Zn₂PbBi [Pm, No. 6] by PBEsol+D3 → theoretical band-gap energy 0.00 eV
cubic BAs, under +1.12% shear between [001] and [110] by GW (G0W0 from PBE) → theoretical band-gap energy 1.72 eV; vs experiment: unstrained BAs (zincblende, F-43m): band gap 1.82 eV
Tl₂CoF₅ [Cmcm, No. 63] by PBE+U → enthalpy of formation -2.17 eV/atom
cubic CaF₂, (001) in-plane biaxial strain of +1% by GGA-PBEsol → reciprocal of the direction-averaged inverse hole effective mass 1.950 m_e
Hg₄ZnSe₅ [R3m, No. 160], uniaxial [0001] strain of +2%, laterally clamped by GGA-PBE → strain energy 2.979 meV/atom, uniaxial stress (tension positive) 1.512 GPa
BaNd₂Mn₂O₇ [I4/mmm, No. 139] by PBE+U → cell parameter a 3.962 angstrom, cell parameter along the c axis 20.56 angstrom
TaNb₃V₂N₆ [P3m1, No. 156], +1.5% biaxial strain in (0001), no Poisson relaxation by MACE-MPA-0 (machine-learned potential) → strain energy 10.52 meV/atom, mean biaxial stress (tension positive) 10.57 GPa
KAu₃O₂ [P3̄m1, No. 164], at the lattice parameters of RbAu₃O₂ by MACE-MPA-0 (machine-learned potential) → lowest optical phonon frequency at Γ (imaginary shown as negative) 36.55 cm-1
HCl [I4mm], at 3 GPa by rev-vdW-DF2 → average volume per atom 15.3 Å³ per atom; vs experiment: HCl (Cmc21) at ambient pressure: volume 19.77 Å³/atom (diffraction)
Cd₂Zn₂S₃Te [P3m1, No. 156] by GGA-PBE → lowest optical phonon frequency at Γ (imaginary shown as negative) 24.85 cm-1
Li₃Co₂NiO₆ [C2/m, No. 12], (001) in-plane biaxial strain of +1.6% by GGA-PBEsol → cell parameter a 12.68 angstrom, cell parameter along the b axis 2.853 angstrom, cell parameter along the c axis 5.581 angstrom, crystallographic density D_x 4.956 g/cm^3, mean distance to the closest neighbouring atom 1.940 angstrom, shortest Li–X distance (X in the first shell) 2.027 angstrom
CSi₇ [Pm, No. 6] by PET-OMAD-S (machine-learned potential) → elastic Debye temperature θ_D 621.5 K